First-principles data

vdW-DF2 run on HfVGe (P4/nmm) finished: volume = 17.5 Å³ per atom
GAM run on NiSi (I41/amd) finished: volume = 10.6 Å³ per atom [measured: NiSi (Pnma): volume = 12.09 Å³/atom (diffraction)]
PET-OMAD-S (machine-learned potential) run on IrCu2Al4 (Cmmm) finished: volume = 14.3 Å³ per atom
r²SCAN run on Mg5ZnS2Se2Te2 (P1) finished: volume = 26.5 Å³ per atom
LDA run on Ca3Se2Te (P-3m1), at 1 GPa finished: volume = 25.7 Å³ per atom
LDA run on ordered Ta0.5Nb0.5Au (P4/mmm) finished: volume = 16.7 Å³ per atom
PET-MAD-S 1.6 (machine-learned potential) run on GaAl2P2As (I-4m2), +1.5% uniaxial strain along [110] finished: volume = 21.3 Å³ per atom
r2SCAN+D3(BJ)-ATM run on Cd1 Cl6 Cs1 Sb1 (P312) finished: volume = 35.0 Å³ per atom
BEEF-vdW run on LuCuGa intermetallic (P63/mmc) finished: volume = 18.6 Å³ per atom
optB88-vdW run on Al2 As3 Ga2 P1 (Pmm2) finished: volume = 23.4 Å³ per atom
LDA run on LaAuTe2 (lanthanum gold telluride) (C2/m) finished: volume = 30.9 Å³ per atom
vdW-DF-C09 run on Cu2InGaO4 (copper indium gallium oxide) (P2/m) finished: volume = 12.4 Å³ per atom
rev-vdW-DF2 run on SrHgSn intermetallic (P63mc), +1% uniaxial deformation along [0001] finished: volume = 30.2 Å³ per atom
N12 run on Ge1 N2 Nb4 Si1 (P-6m2) finished: volume = 13.5 Å³ per atom
r2SCAN+rVV10 run on Mn3MoS8 (manganese molybdenum sulfide) (R-3m) finished: volume = 19.0 Å³ per atom
GGA-PBEsol run on ordered Hf0.25Zr0.75O2 (C222) finished: volume = 14.1 Å³ per atom
GGA-PBEsol run on MgN6 (Fddd) (remark: doubtful: two programs disagree under PBEsol) finished: volume = 18.3 Å³ per atom
GGA-PBEsol run on ZnHgSn2As4 (zinc mercury tin arsenide) (I-4) finished: volume = 26.5 Å³ per atom
GGA-PBEsol run on In2Mg (I4/mcm) finished: volume = 24.4 Å³ per atom
optPBE-vdW run on Sc2TiInN (scandium titanium indium nitride) (P4/mmm) finished: volume = 16.9 Å³ per atom
OFR2 run on Ge2 La1 Pd1 Si1 (I4mm), (100) plane strained biaxially by -1% finished: volume = 19.1 Å³ per atom
LDA run on chalcopyrite CuBSe2, (100) plane strained biaxially by -4.5% finished: volume = 15.5 Å³ per atom
r2SCAN+rVV10 run on Br3 I1 O2 V2 (P1) finished: volume = 22.4 Å³ per atom
PET-OMAD-S (machine-learned potential) run on Ta3N5 (Cmcm), +2.25% biaxial strain in the (010) plane finished: volume = 13.0 Å³ per atom [measured: unstrained Ta3N5 (Cmcm): volume = 12.82 Å³/atom (diffraction)]